Computed values

## Al$_5$Ni$_2$ (C2/m)
LDA results
remark: doubtful: it includes the strain energy of another functional's geometry
formation energy per atom: -0.33 eV per atom

## GaAlSe3 (Cc)
PBEsol results
bulk modulus B: 34 GPa

## As$_4$Mo$_3$Nb (Pm), neutral Mo vacancy (VMo) (site 1 of 3), (001) biaxial strain ε = -1% (indexed on the ordered crystal's axes), 32 atoms per cell
PBEsol results
DOS within ~0.4 eV of E$_F$: 0.515 states/eV per atom

## CsTiCl3 (Pm-3m)
RPBE results
remark: not the ground state
magnetic moment: 0.40 μB/atom

## Cu, (001) film, about 7 Å thick, with Co for the outermost Cu
r²SCAN results
DOS within ~0.2 eV of E$_F$: 0.872 states/eV per atom
spin polarization near E$_F$: -68.97 %
largest atomic spin magnetic moment: 1.978 μB

## PPd$_3$ (Pnma)
r²SCAN results
atomic volume: 14.6 Å3/atom
lab value: volume 14.35 Å³/atom (diffraction)

## (001)-oriented rock-salt hafnium carbide surface (Fm$\bar{3}$m), thickness t = 9.3 Å
WC results
DOS within ~0.2 eV of E$_F$: 0.156 states/eV per atom

## (110)-oriented CN$_4$Nb$_3$Ta$_2$ surface (I4/mmm), thickness t = 8.8 Å
r²SCAN results
computed band gap E$_g$: 0.00 eV

## B2 OsTi, neutral Os vacancy (VOs), supercell of 32 atoms
PBE results
DOS within ~0.4 eV of E$_F$: 0.298 states/eV per atom

## NNbTa (P3m1)
PBEsol results
DOS within ~0.2 eV of E$_F$: 0.372 states/eV per atom
avg. Fermi velocity v$_F$: 6.494 10⁵ m/s

## (11$\bar{2}$0)-oriented scandium aluminate surface (R3c), thickness t = 5.1 Å
PBEsol results
EA: 2.57 eV

## Hf2SeTe3 (P3m1)
TPSS results
DOS within ~0.4 eV of E$_F$: 0.419 states/eV per atom

## Si$_3$Sn (R3m)
PBE results
a-axis lattice constant: 4.071 Å
length of lattice vector c: 20.05 Å

## Cs$_3$LaLu$_2$S$_6$ (C2/m)
PBE+D3(BJ) results
remark: doubtful: it includes the strain energy of another functional's geometry
enthalpy of mixing ΔH$_{mix}$ from the R$\bar{3}$m end members CsLuS$_2$ and CsLaS$_2$: 11.46 meV atom⁻¹

## tungsten disilicide, slab model of the (001) surface, t ≈ 12 Å, outermost Si atoms replaced with As
PBE results
average distance from each atom to its closest neighbor: 2.634 Å
geometric thickness (center to center of the outermost atoms): 10.90 Å
distance from a substituted site to the nearest host atom in the film: 2.755 Å

## GeSi (Cm)
rev-vdW-DF2 results
computed widest gap in the density of states around E$_F$: 0.499 eV
computed highest occupied to lowest unoccupied eigenvalue gap: 0.499 eV
lab value: Si0.5Ge0.5 (alloy, amorphous): optical gap 1.43 eV (film, hydrogenated a-Si,Ge:H, about 50 at.% Ge, magnetron sputtered, Tauc plot)